Simulation summary

Formula	Symmetry	Case	Theory	Remark	Mean atomic volume [Å³/atom]	experimental value
Ti5TaRu6	Cmmm	-1% biaxial strain in the (100) plane	DFT-r2SCAN	-	14.5	-
Ga4Se4TeS	C2/m	-	r²SCAN+rVV10	-	22.4	-
Sn3S	Pmm2	+1% biaxial strain in the (001) plane	PET-OMAD-S (machine-learned potential)	-	26.1	-
Pb2MgNSb	P4/mmm	-	DFT-PBEsol	-	22.5	-
ordered Si0.5Ge0.5S2	P2221	-	DFT-HSE06	-	23.5	-
RbCuWO4	I-4	-	DFT-PBEsol	-	18.5	-
Sr4MgO5	I4/m	-	rigid-ion Morse (force field)	-	15.6	-
SbGaSeTe2	R3m	at 2 GPa	r²SCAN+rVV10	-	26.8	-
TaV7	I4/mmm	at 4 GPa	DFT-HSE06	-	13.5	-
Ba3TaO6	C2/m	-	DFT-r2SCAN	-	17.5	-
Hf2ZrSiC4	P3m1	P3m1 order with 10% unlike pairs	DFT-r2SCAN	-	14.6	-
Ga7N3Sb2As2	P1	-	SevenNet-l3i5 (machine-learned potential)	doubtful: it relaxed to a cell whose proportions differ from the given one's by over 8%	19.3	-
InGaBi2	P-4m2	-	DFT-PBEsol	-	34.8	-
BaCa2Sn	Cmcm	-0.8% biaxial strain in the (001) plane	DFT-r2SCAN	-	39.8	-
Sb2Se2Te	R-3m	-1% uniaxial strain along [11-20]	DFT (LDA)	-	27.0	unstrained Sb2Se2Te (R3m): volume 28.79 Å³/atom (diffraction)
2H-niobium disulfide	-	-	r²SCAN+D3(BJ)	-	19.6	-